Within optB86b-vdW, AlAu$_2$BaZn in I$\bar{4}$m2, no. 119 (same cell size and shape as BaMgAu$_2$Zn) is found to have a density of electronic states g(E) within roughly 0.2 eV on either side of the Fermi level of 0.507 states/eV per atom. Within PBEsol, Ti3Ta2NbV3Ru3 in Cmm2 is found to have a bulk modulus K of 208 GPa. Cu2Tl2STe3 in C2 was studied in r²SCAN (remark: without LO-TO splitting), where its highest Γ-point phonon frequency equals 284 cm⁻¹. Within HSE06, LaYGeSe in R3m is found to have a computed E$_g$ of 0.00 eV. Al$_2$B$_3$P$_5$ in Imm2, no. 44 was studied in PBEsol, where its bulk modulus K equals 120 GPa. Within DD-r2SCANH, F$_2$NiO$_2$ in P$\bar{1}$, no. 2 (same cell size and shape as PdO$_2$F$_2$) is found to have a computed minimum vertical band gap of 2.324 eV and a largest local magnetic moment (spin contribution) of 1.588 Bohr magnetons. Within HSE06, Ca3MgO4 in Cmmm is found to have a computed E$_g$ of 5.59 eV. Within r²SCAN, SnVAsO6 in P312 (remark: not the ground state; without LO-TO splitting) is found to have a highest Γ-point phonon frequency of 705 cm⁻¹. Within HSE06, RuPt2AuAl2 in P-4m2 (on the lattice of RuPt2CuAl2) is found to have a density of electronic states g(E) within roughly 0.2 eV on either side of the Fermi level of 0.372 states/eV per atom. Within LDA, ordered Ga$_{0.625}$Al$_{0.375}$Sb$_{0.5}$As$_{0.5}$ in Amm2, no. 38 (under uniaxial strain of -1.5% in the [100] direction) (remark: doubtful: the gap is so narrow that the bands may be crossed or inverted) is found to have a computed E$_g$ of 0.05 eV. Within PBEsol on HSE06 bands with spin–orbit coupling, AlN$_2$Y in P3m1, no. 156 (under uniaxial strain of -1.5% in the [1$\bar{1}$00] direction) is found to have a spherically averaged electron mobility μ$_n$ (300 K) of 381.6 cm2/V·s, an electron mobility along the stress direction at room temperature of 413.1 cm2/V·s, a mean electron mobility transverse to the applied stress at room temperature of 365.9 cm2/V·s, a directionally averaged hole mobility at room temperature of 13.72 cm2/V·s, a hole mobility parallel to the applied stress at room temperature of 16.86 cm2/V·s and an average μ$_h$ normal to the stress axis at room temperature of 12.14 cm2/V·s. ordered Ba$_{0.8}$Sr$_{0.2}$Te in R$\bar{3}$m, no. 166 (under uniaxial strain of +2.4% in the [0001] direction) was studied in r²SCAN, where its computed E$_g$ equals 1.98 eV. Al$_3$Ni$_2$Rh in P$\bar{3}$m1, no. 164 was studied in r²SCAN, where its 300 K lattice-scattering resistivity in the basal plane equals 10.86 μΩ-cm, its phonon contribution to the c-axis resistivity at room temperature equals 10.37 μΩ-cm, its λ$_{ep}$ equals 0.436 and its electron mean free path at room temperature equals 12.24 nm. FeHf$_2$Mn$_3$ in R$\bar{3}$m, no. 166 (under uniaxial strain of -1% in the [0001] direction) was studied in SevenNet-l3i5 (machine-learned potential), where its volume per atom equals 14.3 Å³/atom. Within PBEsol, ZrRh in Pnma (on the lattice of ZrAl) is found to have a density of electronic states g(E) within roughly 0.2 eV on either side of the Fermi level of 0.678 states/eV per atom. Ba$_2$O$_5$Tl$_2$ in Ima2, no. 46 ((001)-plane biaxial strain: +2.4%, cell clamped out of plane) was studied in PBEsol (remark: without LO-TO splitting), where its highest Γ-point phonon frequency equals 510 cm⁻¹. CaPtN in P4/mmm was studied in r2SCAN+D3(BJ)-ATM+SOC, where its volume per atom equals 16.3 Å³/atom. Within r²SCAN, AgScTe$_2$ in P3m1, no. 156 is found to have a volume per atom of 29.3 Å³/atom. Measurements on unstrained AgPt3 (Pm-3m) find a volume of 14.83 Å³/atom (diffraction). Within SevenNet-l3i5 (machine-learned potential), L12 AgPt$_3$ in Pm$\bar{3}$m, no. 221 ((001) in-plane biaxial strain of +1.6%) is found to have a volume per atom of 16.2 Å³/atom. Al$_3$Ga$_4$Sb$_7$ in R3m, no. 160 was studied in r²SCAN, where its volume per atom equals 29.1 Å³/atom. Within r²SCAN, ordered Cs$_{0.5}$K$_{0.5}$HS in Pm, no. 6 ((100) in-plane biaxial strain of +2%) (remark: doubtful: two programs disagree under PBEsol) is found to have a unit cell dimension a of 4.429 angstrom. Within r2SCAN+D3(BJ), ordered Zr$_{0.25}$Ti$_{0.75}$S$_2$ in R$\bar{3}$m, no. 166 is found to have a density of 3.296 g cm⁻³, an avg. NN distance r$_{NN}$ of 2.438 angstrom, a unit cell dimension a of 6.957 angstrom, a lattice parameter c of 17.72 angstrom and a ⟨d$_{NN}$⟩ (S site, 3-fold coordination) of 2.455 angstrom. Within r2SCAN+rVV10, Cu$_2$NiSc$_3$ in P4/mmm, no. 123 is found to have a density of electronic states g(E) within roughly 0.2 eV on either side of the Fermi level of 0.662 states/eV per atom. ordered Sc$_{0.5}$Al$_{0.5}$N in R$\bar{3}$m, no. 166 ((0001) in-plane biaxial strain of +3%) was studied in r²SCAN, where its computed minimum vertical band gap equals 2.180 eV.